First-principles data

1. digallium pentatelluride in I4/m, Zr dopant on a Ga site (ZrGa), 1 in 8: HSE06 theoretical widest DOS gap near the Fermi level E$_{F}$ 1.538 eV, theoretical occupied-unoccupied gap 0.000 eV; vs experimental value: Ga2Te5 (I4/m): smallest direct gap 1.36 eV (film, optical absorption corrected for scattering)
2. ordered Cd$_{0.5}$Hg$_{0.5}$Te in P3m1: HSE06 theoretical widest DOS gap near the Fermi level E$_{F}$ 0.643 eV, theoretical occupied-unoccupied gap 0.643 eV